DFT results

Crystal & Space group & Functional & Result & measured \\
\hline
stolzite (PbWO₄) & - & B3LYP & calculated band gap 5.0 eV & optical gap = 4.3 eV (exciton peak from polarized reflectivity) \\
wurtzite BeO & P63mc & r²SCAN & sound velocity, longitudinal 12.2 km s⁻¹; speed of sound (shear) 7.42 km s⁻¹; characteristic Debye temperature Θ 1283 K & longitudinal speed of sound = 12.391 km/s (wurtzite, 298 K, Hill average of single-crystal elastic constants, ultrasonic pulse), transverse speed of sound = 7.41 km/s (298 K), Debye temperature = 1173 K (approximate) \\